Calculated properties

Task: estimate the r2SCAN meta-GGA result for SrCa2Cr3Ni3P6 in F222.
Answer: lattice constant a 5.377 Å, lattice constant b 11.32 Å, lattice constant c 16.13 Å, density 4.637 g/cm³, mean distance to the nearest neighbour 2.415 Å and shortest distance from Sr to its first shell of neighbours 3.162 Å

Task: estimate the r2SCAN meta-GGA result for ScNiCr2O6 in R3.
Answer: lattice constant a 5.058 Å, lattice constant c 13.53 Å, density 5.047 g/cm³, mean distance to the nearest neighbour 1.944 Å, shortest distance from Sc to its first shell of neighbours 2.028 Å and longest distance from Sc to its first shell of neighbours 2.213 Å

Task: estimate the HSE06 hybrid DFT result for GaRuCl₆ in No. 148.
Answer: lattice constant a 6.021 Å, lattice constant c 16.05 Å, density 3.791 g/cm³, mean distance to the nearest neighbour 2.371 Å, shortest distance from Ga to its first shell of neighbours 2.394 Å and longest distance from Ga to its first shell of neighbours 2.394 Å

Q: What does r2SCAN meta-GGA give for TaSiC₂ in No. 156?
A: The lattice constant a is 3.222 Å, the lattice constant c is 27.33 Å, the density is 7.873 g/cm³, the mean distance to the nearest neighbour is 1.961 Å, the shortest distance from Ta to its first shell of neighbours is 2.035 Å and the longest distance from Ta to its first shell of neighbours is 2.212 Å.

Q: What does r2SCAN meta-GGA give for Zn₂Cd₄MgTe₇ in No. 44 (+2% uniaxial strain along [100])?
A: The lattice constant a is 4.614 Å, the lattice constant b is 4.526 Å, the lattice constant c is 44.61 Å, the density is 5.340 g/cm³, the mean distance to the nearest neighbour is 2.763 Å and the shortest distance from Zn to its first shell of neighbours is 2.684 Å.

Task: estimate the r2SCAN meta-GGA result for Ni₅Au₃ in No. 119 (spins ferromagnetic).
Answer: lattice constant a 3.708 Å, lattice constant c 15.35 Å, density 13.92 g/cm³ and mean distance to the nearest neighbour 2.585 Å

Task: estimate the DFT (PBEsol) result for Mg2AgAlSe4 in I-42m.
Answer: lattice constant a 5.942 Å, lattice constant c 11.38 Å, density 4.129 g/cm³ and mean distance to the nearest neighbour 2.469 Å

Task: estimate the DFT (PBEsol) result for SnRuPtMn in No. 216 (at 4 GPa).
Answer: lattice constant a 6.223 Å, density 12.95 g/cm³, mean distance to the nearest neighbour 2.695 Å and mean distance from the Ru site to its 8 nearest neighbours 2.695 Å

Task: estimate the r2SCAN meta-GGA result for Hg₃Cd₂S₂Te₃ in No. 44 (at 3 GPa).
Answer: lattice constant a 4.080 Å, lattice constant b 5.757 Å, lattice constant c 20.70 Å, density 8.698 g/cm³, mean distance to the nearest neighbour 2.797 Å and shortest distance from Hg to its first shell of neighbours 2.729 Å

Q: What does r2SCAN meta-GGA give for PbCd4S5 in I4/mmm?
A: The lattice constant a is 3.963 Å, the lattice constant c is 27.55 Å, the density is 6.272 g/cm³ and the mean distance to the nearest neighbour is 2.696 Å.

Task: estimate the r2SCAN meta-GGA result for SrAuSn2 in Cmcm (-1% uniaxial strain along [100]).
Answer: lattice constant a 4.661 Å, lattice constant b 20.30 Å, lattice constant c 4.660 Å, density 7.864 g/cm³, mean distance to the nearest neighbour 2.928 Å and shortest distance from Au to its first shell of neighbours 2.674 Å

Task: estimate the r2SCAN meta-GGA result for Cd3Hg4Se2Te5 in R3m.
Answer: lattice constant a 4.566 Å, lattice constant c 78.10 Å, density 6.837 g/cm³ and mean distance to the nearest neighbour 2.769 Å

Q: What does r2SCAN meta-GGA give for AlPtBa₂ in No. 160?
A: The lattice constant a is 4.436 Å, the lattice constant c is 27.21 Å, the density is 5.337 g/cm³ and the mean distance to the nearest neighbour is 2.992 Å.

As measured, CClN (Pmmn) has a = 3.977, b = 5.684, c = 5.74 Å (diffraction, on the paper's own axes).
Task: estimate the HSE06+D3 result for CClN in No. 59 (at 3 GPa).
Answer: lattice constant a 3.539 Å, lattice constant b 5.224 Å, lattice constant c 5.503 Å, density 2.007 g/cm³, mean distance to the nearest neighbour 1.303 Å and shortest distance from N to its first shell of neighbours 1.156 Å

Q: What does r²SCAN+D3(BJ) give for C₄H₆Te₂ in No. 43 (remark: doubtful)?
A: The lattice constant a is 7.191 Å.

Q: What does HSE06 hybrid DFT give for Ga₃In₂P₅ in No. 44 (+0.8% biaxial strain in the (100) plane)?
A: The lattice constant a is 3.962 Å, the lattice constant b is 20.16 Å, the lattice constant c is 5.674 Å, the density is 4.352 g/cm³, the mean distance to the nearest neighbour is 2.411 Å and the shortest distance from Ga to its first shell of neighbours is 2.375 Å.

Q: What does r2SCAN meta-GGA give for Mo₆Nb in No. 166 (-1.2% biaxial strain in the (0001) plane)?
A: The lattice constant a is 4.433 Å, the lattice constant c is 19.48 Å, the density is 10.05 g/cm³, the mean distance to the nearest neighbour is 2.715 Å, the shortest distance from Nb to its first shell of neighbours is 2.730 Å and the longest distance from Nb to its first shell of neighbours is 2.802 Å.

Task: estimate the r2SCAN meta-GGA result for Ga₂Ba₃Ge₂ in No. 71 (+2.4% biaxial strain in the (001) plane).
Answer: lattice constant a 4.440 Å, lattice constant b 5.208 Å, lattice constant c 19.50 Å, density 5.131 g/cm³, mean distance to the nearest neighbour 2.967 Å and shortest distance from Ge to its first shell of neighbours 2.628 Å

Task: estimate the r2SCAN meta-GGA result for Ga₃In₃PSb₅ in No. 6 (+2.4% uniaxial strain along [001]).
Answer: lattice constant a 7.605 Å, lattice constant b 4.387 Å, lattice constant c 11.07 Å, density 5.364 g/cm³, mean distance to the nearest neighbour 2.641 Å and shortest distance from Ga to its first shell of neighbours 2.625 Å

Q: What does DFT (PBEsol) give for FeMnGe in No. 59 (+2.4% biaxial strain in the (001) plane)?
A: The lattice constant a is 3.204 Å, the lattice constant b is 3.845 Å, the lattice constant c is 6.332 Å, the density is 7.808 g/cm³, the mean distance to the nearest neighbour is 2.410 Å and the shortest distance from Fe to its first shell of neighbours is 2.407 Å.

As measured, HgCu2GeS4 (Pmn21) has a = 7.688, b = 6.556, c = 6.314 Å (X-ray powder diffraction, on the paper's own axes). As measured, HgCu2GeS4 (high-temperature orthorhombic, Pmn21) at ambient pressure has a density of 5.5185 g/cm³ (calculated from X-ray cell).
Task: estimate the HSE06 hybrid DFT result for wurtzite-stannite HgCu₂GeS₄ (at 8 GPa).
Answer: lattice constant a 7.518 Å, lattice constant b 6.349 Å, lattice constant c 6.176 Å, density 5.955 g/cm³, mean distance to the nearest neighbour 2.237 Å and shortest distance from Ge to its first shell of neighbours 2.189 Å

Task: estimate the DFT (PBEsol) result for TlAlGa₆La₈ in No. 42.
Answer: lattice constant a 8.459 Å, lattice constant b 9.038 Å, lattice constant c 22.94 Å, density 6.670 g/cm³ and mean distance to the nearest neighbour 2.907 Å

Task: estimate the r²SCAN+D3(BJ) result for Pb₄H₆Cl₁₀Si₄ in No. 2 (-3.6% uniaxial strain along [100]).
Answer: lattice constant a 6.553 Å, lattice constant b 9.614 Å, lattice constant c 9.929 Å, density 3.612 g/cm³, mean distance to the nearest neighbour 1.935 Å and shortest distance from Pb to its first shell of neighbours 1.763 Å

Task: estimate the r²SCAN+D3(BJ) result for InBi₃S₆ in No. 160 (at 1 GPa).
Answer: lattice constant a 3.941 Å, lattice constant c 54.51 Å, density 6.349 g/cm³, mean distance to the nearest neighbour 2.708 Å, shortest distance from In to its first shell of neighbours 2.547 Å and longest distance from In to its first shell of neighbours 2.831 Å